First-principles data

VCu3Se4 [P-43m, no. 215]
functional: PBEsol
mean atomic volume: 20.9 Å³ per atom

SnIn6Mg2 [Fmmm, no. 69]
functional: r²SCAN+rVV10
mean atomic volume: 24.4 Å³ per atom

ZnAl(HAsO4)(AsO4)·2H2O [P21, no. 4], non-spin-polarized
functional: r²SCAN+rVV10
mean atomic volume: 10.4 Å³ per atom

Fe2P-type Pt2Ge, non-spin-polarized
functional: r2SCAN
mean atomic volume: 15.5 Å³ per atom

Sn4IrNi3La2 [P4mm, no. 99]
functional: r2SCAN
mean atomic volume: 20.8 Å³ per atom

monoclinic IrBaO3 [C2/m, no. 12]
functional: r2SCAN
mean atomic volume: 14.0 Å³ per atom
experimental value: IrBaO3 (Pm-3m): volume 13.79 Å³/atom (diffraction)

lacunar spinel Ta4GaSe8
functional: r2SCAN
mean atomic volume: 21.9 Å³ per atom
experimental value: volume 21.37 Å³/atom (293 K, diffraction)

Ni13Fe3 [P-6m2, no. 187]
functional: r2SCAN
mean atomic volume: 10.7 Å³ per atom

double perovskite MgBa2TeO6
functional: HSE06
mean atomic volume: 13.4 Å³ per atom

FeMn4Ge3 [P-31m, no. 162]
functional: r2SCAN
mean atomic volume: 13.9 Å³ per atom

Li2In2SiS6 [Cc]
functional: r²SCAN+rVV10
mean atomic volume: 21.8 Å³ per atom
experimental value: volume 21.87 Å³/atom (296 K, diffraction)

Cu7Ga5 [P-1]
functional: r2SCAN
mean atomic volume: 12.9 Å³ per atom

TmTe5 [Cmcm, no. 63]
functional: r²SCAN+rVV10
mean atomic volume: 35.1 Å³ per atom

Ca3Ag8 [Im-3m]
functional: r2SCAN
mean atomic volume: 22.2 Å³ per atom

Sc2NiAl4Si2 [I4/mmm]
functional: r²SCAN+rVV10
mean atomic volume: 16.4 Å³ per atom

CdC4HO4N3·2H2O [P21/c, no. 14]
functional: r²SCAN+rVV10
mean atomic volume: 10.2 Å³ per atom
experimental value: volume 10.47 Å³/atom (298 K, diffraction)

Hf3ZrB2 [R-3m], no spin
functional: r2SCAN
mean atomic volume: 18.0 Å³ per atom

SnZn7Mg24Te32 [P-43m, no. 215]
functional: HSEsol
mean atomic volume: 32.2 Å³ per atom

Al2ZnO4 spinel
functional: r²SCAN0
mean atomic volume: 9.2 Å³ per atom
experimental value: volume 9.46 Å³/atom (diffraction)

AlBiTeO6 [P-31c, no. 163]
functional: r²SCAN+rVV10
mean atomic volume: 12.3 Å³ per atom

SrCuZnP2O8 [P-1, no. 2]
functional: r2SCAN
mean atomic volume: 11.7 Å³ per atom

TiSe3 [P21/m, no. 11]
functional: r²SCAN+D4
mean atomic volume: 21.9 Å³ per atom

TiPd15Se32 [P1, no. 1]
functional: r2SCAN
mean atomic volume: 21.0 Å³ per atom

PrAuZn [Pnma]
functional: r²SCAN+rVV10
mean atomic volume: 21.7 Å³ per atom

Sr3SiO5 [P4/ncc, no. 130]
functional: r2SCAN
mean atomic volume: 14.5 Å³ per atom
experimental value: volume 14.45 Å³/atom (diffraction)

KMo(AsO4)2 [C2/m]
functional: r²SCAN+U
mean atomic volume: 15.3 Å³ per atom

NbSc12Bi11O48 [C2, no. 5]
functional: r²SCANh
mean atomic volume: 12.4 Å³ per atom

MnY2SbO7 [C2/m, no. 12]
functional: r2SCAN
mean atomic volume: 12.2 Å³ per atom

alpha-Al2O3
functional: r2SCAN
mean atomic volume: 8.5 Å³ per atom
experimental value: volume 8.53 Å³/atom (diffraction)

NiErSi2 [Cmcm, no. 63]
functional: r2SCAN
mean atomic volume: 15.8 Å³ per atom
experimental value: volume 15.99 Å³/atom (295 K, diffraction)

Al2Ti5C3 MAX phase
functional: r2SCAN
mean atomic volume: 13.2 Å³ per atom

Ga6Sc5 [Cmmm, no. 65]
functional: r2SCAN
mean atomic volume: 19.6 Å³ per atom